Calculated properties

PBE+D3(BJ) predicts that ordered In0.5Ga0.5Sb (P3m1, No. 156) has a volume of 32.3 Å³ per atom. DFT (PBEsol) predicts that manganese(II) telluride (P6_3/mmc, No. 194) (+3% biaxial strain in the (11-20) plane) has a volume of 22.0 Å³ per atom. In the lab, unstrained MnTe (Fm-3m) shows a volume of 26.73 Å³/atom (diffraction). MACE-MPA-0 (machine-learned potential) gives B20 NiSi (P213) a volume of 11.2 Å³ per atom. As measured, NiSi (Pnma) has a volume of 12.09 Å³/atom (diffraction). PBE+D3(BJ) predicts that MoWP2I2 (P-6m2) (at 2 GPa) has a volume of 19.4 Å³ per atom. DFT (LDA) gives ordered InP0.2As0.8 (I-4, No. 82) (-3% uniaxial strain along [100]) a volume of 26.6 Å³ per atom. GFN1-xTB (tight binding) predicts that ordered In0.75Ga0.125Al0.125N (P3m1, No. 156) has a volume of 16.0 Å³ per atom. DFT (r2SCAN) predicts that Cd5HgS6 (Cm) has a volume of 25.6 Å³ per atom. PET-MAD-S 1.6 (machine-learned potential) predicts that Al2B2N3Sb (Amm2) (at 16 GPa) has a volume of 11.0 Å³ per atom. r2SCAN+D3(BJ) predicts that Ga2CS (R3m, No. 160) has a volume of 16.1 Å³ per atom. DFT (r2SCAN) predicts that Ga2Al2PAs3 (P-4m2) (+0.5% biaxial strain in the (001) plane) has a volume of 22.3 Å³ per atom. MACE-MPA-0 (machine-learned potential) gives NbMo7N8 (P3m1, No. 156) a volume of 10.1 Å³ per atom. PET-OMat-S (machine-learned potential) gives Sc3Al2N5 (R-3m) a volume of 10.3 Å³ per atom.